Calculated properties

When RbScF<sub>2</sub>Cl<sub>2</sub> in P4/mmm is calculated with DFT-LDA, the mean atomic volume is 21.8 Å3/atom.
We ran r2SCAN meta-GGA on beta-caesium tin bromide and found that its mean atomic volume is 39.2 Å3/atom.
We ran r2SCAN meta-GGA on digallium trisulfide in I4<sub>1</sub>md and found that its mean atomic volume is 24.4 Å3/atom. Measurements on Ga2S3 (Cc) find a volume of 21.34 Å³/atom (294 K, diffraction).
When ordered In<sub>0.5</sub>Ga<sub>0.5</sub> in Cmmm is calculated with r2SCAN+D3(BJ), the mean atomic volume is 21.7 Å3/atom.
When Bi<sub>4</sub>Te<sub>4</sub>SO in P2/m is calculated with SevenNet-l3i5+D3(BJ) (machine-learned potential), the mean atomic volume is 28.4 Å3/atom.
When La<sub>3</sub>Ir in Pnma is calculated with MACE-MPA-0 (machine-learned potential), the mean atomic volume is 31.6 Å3/atom.
We ran DFT (PBEsol) on LaCoPdP<sub>2</sub> in P4/nmm and found that its mean atomic volume is 15.7 Å3/atom.
We ran HSE06 hybrid DFT on Li2AgAsS4 in I-42m and found that its mean atomic volume is 21.0 Å3/atom.
When ordered Cu<sub>2</sub>Si<sub>0.5</sub>Ge<sub>0.5</sub>Te<sub>3</sub> in Cm is calculated with BLYP, the mean atomic volume is 30.1 Å3/atom.
When BaMgAsH in P3m1 is calculated with r2SCAN meta-GGA, the mean atomic volume is 22.5 Å3/atom.
We ran HSE12s+SOC on Sr2CaCu3O6 in C2/m and found that its mean atomic volume is 12.6 Å3/atom.
We ran DFT (PBEsol) on KScTeS in C2/m and found that its mean atomic volume is 27.4 Å3/atom.
We ran rev-vdW-DF2 on GeBi<sub>2</sub>Te<sub>4</sub> in Cm and found that its mean atomic volume is 33.2 Å3/atom. When GeBi2Te4 (R-3m) is measured, the volume is 29.61 Å³/atom (diffraction).
When Sr<sub>2</sub>Mn<sub>3</sub>As<sub>2</sub>O<sub>2</sub> in I4/mmm is calculated with r2SCAN meta-GGA (remark: doubtful), the mean atomic volume is 18.0 Å3/atom.
We ran HSE06 hybrid DFT on ordered V<sub>6</sub>Mo<sub>0.5</sub>W<sub>0.5</sub>Mn in I4/mmm and found that its mean atomic volume is 12.9 Å3/atom.
We ran optB86b-vdW on RuPdSb in F-43m and found that its mean atomic volume is 18.6 Å3/atom.
When Na<sub>3</sub>Sr<sub>2</sub>CaSb<sub>2</sub>Bi in Amm2 is calculated with PET-OMat-S (machine-learned potential), the mean atomic volume is 31.9 Å3/atom.
When Rb<sub>2</sub>CuVS<sub>4</sub> in Fddd is calculated with DFT (PBEsol), the mean atomic volume is 25.8 Å3/atom. Experiment gives Rb2CuVS4 (Fddd) a volume of 26.55 Å³/atom (293 K, diffraction).
We ran HSE06 hybrid DFT on Zn<sub>2</sub>CdTe<sub>3</sub> in Cmc2<sub>1</sub> and found that its mean atomic volume is 31.0 Å3/atom.
We ran r2SCAN meta-GGA on NbMoW<sub>12</sub>Al<sub>2</sub> in C2/m and found that its mean atomic volume is 15.8 Å3/atom.
When NpS in Fm-3m is calculated with r2SCAN meta-GGA, the mean atomic volume is 22.0 Å3/atom.
When Cs<sub>4</sub>RbCuSb<sub>2</sub> in R-3m is calculated with PET-OMat-S (machine-learned potential), the mean atomic volume is 45.5 Å3/atom.
When CuNi5Sb2 in I4/mmm is calculated with MACE-MPA-0 (machine-learned potential), the mean atomic volume is 13.2 Å3/atom.
When cesium strontium bromide in R3c is calculated with DFT (PBEsol), the mean atomic volume is 40.1 Å3/atom.
When RuAsTe in P21/c is calculated with r2SCAN meta-GGA, the mean atomic volume is 19.9 Å3/atom.
We ran DFT (PBEsol) on NaLuO<sub>2</sub> in I4<sub>1</sub>/amd and found that its mean atomic volume is 12.7 Å3/atom.
When Rb<sub>2</sub>K<sub>2</sub>CdP<sub>2</sub> in R-3m is calculated with r2SCAN meta-GGA, the mean atomic volume is 38.3 Å3/atom.
When Cs<sub>2</sub>TlSb in Imm2 is calculated with PET-OMAD-S+D3(BJ) (machine-learned potential) (remark: doubtful: it relaxed to a cell whose proportions differ from the given one's by over 8%), the mean atomic volume is 39.1 Å3/atom.
We ran HISS on HfCo<sub>2</sub>BSi in I4mm and found that its mean atomic volume is 11.3 Å3/atom.
When NbV<sub>4</sub>Pt<sub>5</sub> in P4/mmm is calculated with MACE-MPA-0 (machine-learned potential), the mean atomic volume is 14.7 Å3/atom.
We ran r2SCAN meta-GGA on BaSr3Pt8Ge2Sb6 in Fmm2 and found that its mean atomic volume is 22.7 Å3/atom.
When SnPtO<sub>4</sub> in Cmmm is calculated with DFT-LDA, the mean atomic volume is 11.4 Å3/atom.